First-principles data

1. BeCu2GeTe4 (#82), face: (1 0 2): a search for surface states (r²SCAN) (remark: a narrow gap among heavy atoms, without spin-orbit coupling) computed part of the energy gap Eg taken up by surface states 0.27 eV
2. Mn3N (P6322): DFT-r2SCAN elongation of the equilibrium crystal habit 1.07, Wulff shape flatness 1, Wulff area ratio A_{hkl}/A_total for the dominant form 39 %, weighted surface energy of the Wulff shape 1.547 J m⁻², energy of formation for a particle 5 nanometres in size -0.193 eV atom⁻¹, sphericity of the Wulff shape 0.97
3. CuGeAsTe(01-12) surface (#160): DFT-r2SCAN γ_surf 0.33 J m⁻²
4. NiTeO3 (#62): r²SCAN+U net spin moment 0.00 μB per atom
5. In4HgTe3 (#13), neutral Te monovacancy (VTe): r²SCAN+rVV10 total magnetic moment change ΔM upon vacancy formation 0.00 μ_B
6. ordered Mg1.5Hg0.5Ag (#164): r²SCAN+rVV10 computed E_gap 0.00 eV
7. Al5Cu2Th (#71): DFT-r2SCAN formation energy -0.36 eV atom⁻¹
8. ZnRu2U (#123): DFT-r2SCAN largest local moment 0.53 μ_B, magnetization 0.06 T, magnitude of the spin polarization at the Fermi level 53 %, energy change from FM to the most stable non-FM ordering 9 meV per magnetic atom
9. Hf3Sc5N8 (#166): DFT-PBEsol shear modulus G 184 GPa, Young's modulus 438 GPa
10. NbZr3C4 (#166), dilute Bi solute: DFT-PBEsol solution energy of Bi 5.48 eV, E_sol(Bi) at the solubility limit 5.48 eV, ΔV per Bi atom 7.5 Å^3
11. Ti6MoRh5 (Cmmm), (100) surface: DFT-r2SCAN γ_surf 2.09 J m⁻²
12. Sb8Te9(01-15) surface (#166): DFT-r2SCAN (remark: perhaps lowered by a distortion) γ_surf 0.26 J m⁻²
13. SnZrO3 (#148): HSE06+D3 (remark: without LO-TO splitting) maximum zone-center phonon frequency (no LO-TO splitting) 689 cm^-1
14. Mo2C (P-31m): DFT-r2SCAN B0 311 GPa; vs experiment: Mo2C (Pbcn): bulk modulus 307 GPa (by high-pressure x-ray diffraction)
15. SiXe15N16H16O48F32 (#8): DFT-HSE06 computed E_gap 3.16 eV
16. LaMgSi2 (I41/amd), (112) surface: DFT-r2SCAN γ_surf 1.04 J m⁻²